Calculated properties

| Crystal | Space group | Case | experiment | Method | Remark | Result |
|---|---|---|---|---|---|---|
| Al2GeS | I-42d | under an applied pressure of 4 GPa | - | DFT (PBEsol) | - | mean electron mass 0.28 electron masses |
| Na3AsSe3 | R3c | - | - | DFT (PBEsol) | - | mean electron mass 0.91 electron masses |
| NiRh4Zr3 | P4/mmm | - | - | DFT (PBEsol) | - | energy of formation -0.61 eV per atom |
| Pd2Pt2Al | I4/mmm | +3% uniaxial strain along [100] | - | WC | - | density of states within about 0.2 eV of the Fermi level 1.014 states/eV per atom |
| PbCoGdSi2 | Aem2 | under an applied pressure of 7.5 GPa | - | HSE06 hybrid DFT | - | net moment 1.40 μB per atom |
| WSi7C8 | P3m1 | - | - | TPSS | - | calculated band gap 0.00 eV |
| SiSn | P-3m1 | +2% uniaxial strain along [11-20], other dimensions held | - | evGW@r2SCAN | doubtful | calculated smallest direct gap 0.626 eV |
| NbCuO3 | P2_1/c | +2% biaxial strain in (001), no Poisson relaxation | unstrained NbCuO3 (C2/m): band gap 2.0 eV (approximate value) | GW (G₀W₀@r2SCAN) | - | calculated band gap 1.39 eV |
| In3GaSe3S | R3m | - | - | r2SCAN meta-GGA | doubtful: it includes the strain energy of another functional's geometry | energy of formation -0.67 eV per atom |
| Ag2Au5Mg | I4/mmm | +1.5% biaxial strain in (100), no Poisson relaxation | - | DFT (PBEsol) | - | density of states within about 0.2 eV of the Fermi level 0.288 states/eV per atom; energy relative to the unstrained cell 6.488 meV/atom; mean in-plane stress, positive in tension 4.031 GPa |
| Cu2AgRh | Pmm2 | - | - | SevenNet-0 (machine-learned potential) | - | shear modulus (Hill average) 32.34 GPa; Young's modulus (Hill average) 90.15 GPa; Poisson's ratio (Hill average) 0.394; longitudinal speed of sound in a polycrystal 4.322 km/s; transverse speed of sound in a polycrystal 1.808 km/s; elastic Debye temperature 251.6 K |
| InCd4Ba2Si3 | P-4m2 | - | - | AM05 | - | volume 24.4 Å³ per atom |
| HfSiO4 | P-4m2 | - | - | MS2 | - | mean electron mass 0.34 electron masses |
| ScCuMg2Se4 | I-4 | under an applied pressure of 6 GPa | - | r2SCAN meta-GGA | doubtful | hole mass (harmonic mean over directions) 1.718 m_e |
| Li2MgSiS2Se2 | Pm | ordered, space group Pm, 50% unlike pairs | - | r2SCAN meta-GGA | doubtful: it includes the strain energy of another functional's geometry | energy relative to the C2 order 5.897 meV/atom |
| SnMg3Si2O8 | C2/m | +1% (100) biaxial strain | - | DFT (PBEsol) | - | calculated band gap 2.34 eV |
| LuLaSe3 | Pnma | - | - | DFT (PBEsol) | - | volume 26.4 Å³ per atom |
| ordered AlP0.125As0.625Sb0.25 | R3m | -1% (11-20) biaxial strain | - | PET-OMat-S (machine-learned potential) | - | volume 24.4 Å³ per atom |
| C6H2F4 | P2_1/c | under an applied pressure of 8 GPa | - | PBEsol+D3(BJ) | - | calculated band gap 3.41 eV |
| Ga5CoU | P4/mmm | +1.5% (001) biaxial strain | unstrained Ga5CoU (P4/mmm): volume 17.24 Å³/atom (diffraction) | HSE06 hybrid DFT | - | volume 17.0 Å³ per atom |
| SnZn2PbTe4 | Pmmm | - | - | DFT-LDA | doubtful: the average over energy may be far from the value at the Fermi level itself, and can even change the other way | density of states within about 0.2 eV of the Fermi level 0.297 states/eV per atom |
| Ni3Pd3Co4 | P3m1 | ε_[11-20] = -2%, uniaxial | - | r2SCAN meta-GGA | - | net moment 1.08 μB per atom |
| Mg4Pt2PdIn | R-3m | - | - | SOGGA11 | - | volume 17.5 Å³ per atom |
| CoIr2Zr | P4/mmm | - | - | PET-OMat-S (machine-learned potential) | - | bulk modulus 235 GPa |
| Rh2YMgGe2 | P-3m1 | - | - | WC | - | density of states within about 0.2 eV of the Fermi level 0.443 states/eV per atom |
| CrF3 | Pm-3m | - | - | DFT (PBEsol) | - | volume 8.7 Å³ per atom |
| CdLi4N2 | C2/m | +1.2% (0001) biaxial strain | - | HSE06 hybrid DFT | doubtful | extinction coefficient at 589 nm 0.000 |
| ZrSe3 | P21/m | - | - | DFT-LDA | - | calculated smallest direct gap 0.559 eV |
| In2CuNi2 | P3m1 | - | - | DFT-LDA | doubtful: it includes the strain energy of another functional's geometry | energy of formation -0.09 eV per atom |
| TiMgCl6 | R-3 | - | - | PET-OMAD-S (machine-learned potential) | - | volume 22.1 Å³ per atom |
| CuS2C2O6H6 | P-1 | - | - | mBEEF | - | net moment 0.06 μB per atom |
| VHfS4 | P-3m1 | - | - | r2SCAN+D3(BJ)-ATM | - | energy of formation -1.43 eV per atom |